First-principles data

When cubic CsGeCl₃ is calculated with PET-OMat-S (machine-learned potential), the isotropic shear modulus μ (Hill approximation) is 13.89 GPa, the polycrystalline Young's modulus (Hill) is 35.54 GPa, the c11 is 53.96 GPa, the c12 is 13.32 GPa, the c44 is 10.72 GPa and the Poisson's ratio (Hill) is 0.280.
When monoclinic ZrNbNi₂ in Pm is calculated with r2SCAN meta-GGA, the average volume per atom is 15 Å^3/atom.
We ran PBE+D3(BJ) on Ga5Al3Se8 in P3m1 and found that its average volume per atom is 24 Å^3/atom.
In the lab, unstrained ZnSnO3 (R-3) shows a band gap of 3.7 eV (powder, optical absorption). When rhombohedral ZnSnO₃ in R-3 (in the ZnGeO₃ lattice) is calculated with DFT (PBE), the theoretical bandgap is 2.0 eV.
We ran r2SCAN meta-GGA on Cs2LiFe3F12 in C2/m and found that its magnetization M is 0.3 μB/atom.
When YSc2In2N5 in C2/m is calculated with DFT (PBEsol), the a is 10.68 Å, the b-axis length is 3.288 Å, the c-axis length is 8.024 Å, the mass density is 6.437 g cm⁻³ and the ⟨dNN⟩ is 2.263 Å.
We ran DFT (PBE) on Ge7C in P-43m (-1.5% biaxial strain in the (001) plane) and found that its DOS near EF (about ±0.2 eV) is 0.094 states/eV per atom.
We ran WC on rutile-type PdF₂ in P4₂/mnm and found that its theoretical bandgap is 0.0 eV.